Simulation summary

Stillinger-Weber (force field) predicts that Zn4S3Te (R3m) has an average volume per atom of 22.2 Å³/atom.
DFT-HSE06 gives WIr2Co (Ama2, No. 40) a calculated E_gap of 0.00 eV.
BEEF-vdW gives Sr2Cu2BiSb (P-4m2, No. 115) (on the lattice of Ca2Cu2BiSb) a DOS within ~0.4 eV of E_F of 0.070 states/eV per atom.
PBEsol+DMFT gives TiRuAl3 (P3m1, No. 156) a maximum long-time d-shell magnetic moment in the paramagnetic phase of 0.158 Bohr magnetons, a maximum equal-time d-shell moment of 1.639 Bohr magnetons and a m*/m_band of 1.145.
DFT-r2SCAN predicts that PbTiTeO6 (P-6c2, No. 188) has an E_f of -1.99 eV atom⁻¹.
DFT (LDA) gives YLiO2 (P63/mmc, No. 194) a hole effective mass (harmonic mean over directions) of 1.302 m₀, an elastic stiffness constant C11 of 193.1 GPa, an elastic stiffness constant C12 of 65.76 GPa, an elastic stiffness constant C13 of 50.36 GPa and an elastic stiffness constant C33 of 231.9 GPa.
r²SCAN+rVV10 predicts that HNiS2 (Pmn21, No. 31) (remark: doubtful: it includes the strain energy of another functional's geometry) has an E_f of -0.37 eV atom⁻¹.
DFT (LDA) predicts that Fe2Pt5Ni2Si (P4/mmm, No. 123) (remark: doubtful) has an average volume per atom of 13.0 Å³/atom.
DFT-PBEsol predicts that VGa (Cmcm, No. 63) has an average volume per atom of 13.7 Å³/atom.
r²SCAN+D3(BJ) predicts that TaTi2Se4Te2 (P3m1) (+2% biaxial strain in the (0001) plane) has an average volume per atom of 25.1 Å³/atom.
rVV10 gives neon (Fm-3m, No. 225) a calculated E_g^dir of 11.75 eV. In experiments on Ne (Fm-3m), the band gap is 21.58 eV (at an unstated temperature, by optical transmission, on a film).
DFT-PBEsol gives SnGeC4 (Cm) an E_f of 0.73 eV atom⁻¹.